Simulation summary

compound	space group	system	measured	functional	remark	theoretical minimum direct energy gap [eV]
Cd2ZnS2Se	Imm2	(100) surface, 8.1 Å film	-	HSE06@PBE	-	2.728
InGaSSe	P6₃mc, No. 186	two-dimensional structure, 1L nanosheet	-	rVV10	-	1.224
WSeTe	P6₃mc, No. 186	two-dimensional structure, 3-layer	-	rev-vdW-DF2	-	0.290
NaBeAs	P63/mmc	(11-20) surface, 9.6 Å film	-	HSEsol	-	2.148
CaCd₂C₃N₆	C2/m, No. 12	-	-	SCAN	-	3.117
potassium indium telluride (KInTe₂)	I4/mcm, No. 140	-	-	hybrid DFT (HSE06)	-	2.026
alpha-CsCl (110)	-	d_slab = 23.0 Å	bulk CsCl (Pm-3m): band gap = 8.2 eV	DFT-PBE	doubtful	4.764
hafnium titanium sulfide (Hf₂TiS₆)	C2/m, No. 12	two-dimensional structure, 1L nanosheet	-	hybrid DFT (HSE06)	-	1.471
Ga₂AlP₂As (112̄0)	P3m1, No. 156	d_slab = 7.9 Å	-	DFT (r2SCAN)	-	1.790
CGeSi₆ (112̄0)	P3m1, No. 156	d_slab = 7.4 Å	-	DFT-PBEsol	-	0.590
rock-salt CaTe	Fm-3m	(001) surface, 12.6 Å film	-	hybrid DFT (HSE06)	-	2.522
AgGaBr4	C2/m	sheet, 1 layer	-	HSE06@PBE	-	2.617
magnesium zinc oxide (MgZn₃O₄)	Imm2, No. 44	(100) slab, d_slab = 8.6 Å	MgZn3O4 (alloy, P63mc): band gap = 3.83 eV (film, optical absorption)	DFT-PBEsol	-	1.283
MgZn₃S₂Se₂ (112̄0)	P3m1, No. 156	d_slab = 9.8 Å	-	HSE06@PBE	-	3.305
ScIn2GaO6	P-6m2	(11-20) surface, 6.9 Å film	-	DFT-PBE	-	1.581
vacancy-ordered double perovskite Cs₂PbCl₆ (110)	-	d_slab = 11.5 Å	-	HSE06@PBE	-	2.547
Pb₅Se₃Te₂	C2/m, No. 12	-	-	revPBE	-	0.691
Cd5S4Se	R3m	(11-20) surface, 6.2 Å film	-	DFT-PBEsol	-	1.687
4H-SiC (101̄0)	-	film thickness: 8.1 Å, termination: H	bulk SiC (3C, F-43m): smallest direct gap = 6.0 eV (298 K)	HSE06@PBE	-	3.767
aluminum nitride (AlN)	-	(0001) surface slab, thickness: approx. 15 Å	-	DFT (LDA)	-	3.297
monoclinic ZnWO₄ (010)	-	d_slab = 17.5 Å	-	DFT-PBE	-	2.998
Li₄SSe (112̄0)	R3̄m, No. 166	d_slab = 4.2 Å	-	hybrid DFT (HSE06)	-	4.189
monoclinic NaOH	-	-	-	r2SCAN+D4	-	3.694
Na₄OBr₂ (001)	I4/mmm, No. 139	d_slab = 21.8 Å	-	DFT-PBE	-	2.169